## rhombohedral Pb2HgSnS4 [R-3m, rhombohedral]
DFT (PBEsol) results
cell volume per atom: 24 Å³/atom

## trigonal ordered Hf0.5Zr0.5S2 [P-3m1, trigonal]
rVV10 results
cell volume per atom: 23 Å³/atom

## orthorhombic ScVO3 [Pnma, orthorhombic], [010] axis strained uniaxially by +1%
CHGNet 0.3.0 (machine-learned potential) results
cell volume per atom: 11 Å³/atom

## tetragonal Bi [I4/mmm, tetragonal]
PET-MAD-S 1.6 (machine-learned potential) results
cell volume per atom: 31 Å³/atom
observed: Bi (R-3m): volume = 34.99 Å³/atom (4 K, diffraction)

## SrCaTeO5 [Cm]
DFT (PBEsol) results
cell volume per atom: 16 Å³/atom

## MgInAsSe [R3m]
SevenNet-0 (machine-learned potential) results
cell volume per atom: 28 Å³/atom

## rhombohedral ordered Sc0.25Al0.75N [R3m, rhombohedral], (11-20) plane strained biaxially by -0.75%
MACE-MPA-0 (machine-learned potential) results
cell volume per atom: 12 Å³/atom

## cubic Nb2TaMo [Fm-3m, cubic]
MS1 results
cell volume per atom: 17 Å³/atom